Calculated properties

In experiments on undoped NiMoO4 (P2/c), the band gap is 1.7 eV (polycrystal, 295 K, optical reflectance edge). Ga substituting for Ni in wolframite-type NiMoO4 in P2/c (1 in 4) was studied in DFT-HSE06 (remark: not the ground state), where its calculated widest gap near the Fermi level equals 2.152 eV, its calculated gap between filled and empty levels equals 0.263 eV, its net spin moment of the cell equals 5 μB and its largest spin moment on one atom equals 1.726 μB.
A neutral Sn vacancy in SnGePbSi5 in Cm (32-atom supercell, referenced to the pure elements) was studied in rev-vdW-DF2 (remark: doubtful: it includes the strain energy of another functional's geometry), where its formation energy equals 0.87 eV.
Within mBEEF, a neutral N vacancy (next to 4 Al) in GaAl3N2As2 in P3m1 (32-atom cell, from the pure elements) (remark: doubtful: it includes the strain energy of another functional's geometry) is found to have a formation energy of 3.27 eV.
The neutral O interstitial in Co2PtNi in P4/mmm (32 atoms per supercell) was studied in DFT-r2SCAN, where its density of states within about 0.4 eV of the Fermi level equals 0.764 states/eV per atom, its spin polarisation near the Fermi level equals -66.35 %, its net spin moment of the cell equals 42.02 μB and its largest spin moment on one atom equals 2.150 μB.
Within DFT-HSE06, W-site Ti in monoclinic zinc tungstate (substituted fraction x = 1/4) is found to have a calculated gap between filled and empty levels of 2.255 eV, a net spin moment of the cell of 2 μB and a largest spin moment on one atom of 0.843 μB.
The neutral H interstitial in Hf3PtSe8 in C2/m (36-atom supercell, referenced to the pure elements) was studied in MACE-MPA-0+D3(BJ) (machine-learned potential), where its formation energy equals 0.36 eV.
A 2D sheet of SnBiSe in P3m1 (number of layers: 2) was studied in DFT (LDA) (remark: doubtful), where its work function equals 3.73 eV.
Within rVV10, Ga6Te5Se in Cm is found to have a lowest optical phonon at the zone centre (negative if imaginary) of 39.74 cm⁻¹.
Within DFT-PBEsol, Hf-site Y (site 1 of 2) in CaHf3Pd12 in P4/mmm (substituted fraction x = 1/6) is found to have a density of states within about 0.4 eV of the Fermi level of 0.445 states/eV per atom.
Within SevenNet-l3i5 (machine-learned potential), ordered Ni3In0.5Al0.25Ga0.25 in I4/mmm is found to have a bulk modulus of 170 GPa.
Within DFT-HSE06, the (010) HgN2 surface in C2/m (t_film = 8.7 Å) (remark: doubtful: it includes the strain energy of another functional's geometry) is found to have a surface energy of -0.02 J/m².
the (10-10) Sc4PtCu2Ga surface in R-3m (t_film = 6.6 Å) was studied in r²SCAN+SOC (remark: doubtful: it includes the strain energy of another functional's geometry), where its surface energy equals 1.56 J/m².
Ta2W5 in C2/m was studied in PET-OMAD-S (machine-learned potential), where its bulk modulus equals 258 GPa.
Within PBEsol+D3(BJ), the (001) SrSnF6 surface in Fm-3m (t_film = 4.4 Å) is found to have an ionization energy of 8.42 eV.
Within DFT-PBEsol, the (110) Ir4CuAl5 surface in P4/mmm (t_film = 8.4 Å) is found to have a surface energy of 1.99 J/m².
the (11-20) Ti4AlSiC2 surface in P-6m2 (t_film = 7.6 Å) was studied in N12, where its work function equals 3.01 eV.